HfZrTi2Nb4Ge4 [Amm2], under uniaxial strain of +2% in the [100] direction / MACE-MPA-0 (machine-learned potential) / volume 18.2 Å³/atom
Rh7Ag [Fm-3m] / HSEsol / volume 13.6 Å³/atom
CoAgCu2Al6 [P3m1] / PET-OMat-S (machine-learned potential) / volume 15.2 Å³/atom
B2PAs [R3m], under biaxial strain of +1.2% in the (10-10) plane / MACE-MPA-0 (machine-learned potential) / volume 12.9 Å³/atom
HfCr3C2N2 [C2/m] / PET-OMat-S (machine-learned potential) / volume 9.5 Å³/atom
SbSe2 [P63/mmc] / rev-vdW-DF2 / volume 25.6 Å³/atom
C7H8O2Te [P-1], -1.5% uniaxial strain along [010] / HSE06+D3 / volume 11.0 Å³/atom
ordered Hf1.5Ti0.5Pt3 [Amm2], under biaxial strain of -0.5% in the (001) plane / r²SCAN / volume 17.0 Å³/atom
Pd2Ga [C2/m] / PET-OMat-S (machine-learned potential) / volume 15.2 Å³/atom; vs experiment: Pd2Ga (Pnma): volume = 14.54 Å³/atom (diffraction)
RbPrSe2 [R-3m], at 0.5 GPa / GGA-PBEsol / volume 31.2 Å³/atom; vs experiment: RbPrSe2 (R-3m) at ambient pressure: volume = 32.34 Å³/atom (153 K, diffraction)
AlB2-type CrB2 [P6/mmm], +1.5% biaxial strain in the (0001) plane / LDA / volume 7.3 Å³/atom; vs experiment: unstrained CrB2 (P6/mmm): volume = 7.82 Å³/atom (diffraction)
CrPt5P [P4/mmm], no spin / GGA-PBEsol / volume 14.6 Å³/atom
Sc2SnSe [Cmcm] / r²SCAN / volume 22.2 Å³/atom
NbNi [Pmma] / TM / volume 13.9 Å³/atom
Nb2WTa5 [Imm2] / MACE-MPA-0 (machine-learned potential) / volume 18.0 Å³/atom
MgZnGa [I4mm] / GGA-PBEsol / volume 17.6 Å³/atom
RuAsSe [P21/c] / r²SCAN / volume 17.7 Å³/atom
MnVO4 [Pmc21] / GGA-PBEsol / volume 10.3 Å³/atom
NbFeIrNi [Pmmm], FM configuration / MS0 / volume 13.0 Å³/atom
BaRhO6I [P312], at 10 GPa / CHGNet 0.3.0 (machine-learned potential) / volume 14.4 Å³/atom
TiV2SnS8 [P2/m] / BEEF-vdW (remark: doubtful: it relaxed to a cell whose proportions differ from the given one's by over 8%) / volume 21.5 Å³/atom
CuNCO [P21/m], under biaxial strain of -1.5% in the (001) plane / r²SCAN+D3(BJ) / volume 12.7 Å³/atom
Li9NTe3 [Pm-3m] / LAK / volume 17.9 Å³/atom
Fe2V2O7 [C2/c] / r²SCAN / volume 13.1 Å³/atom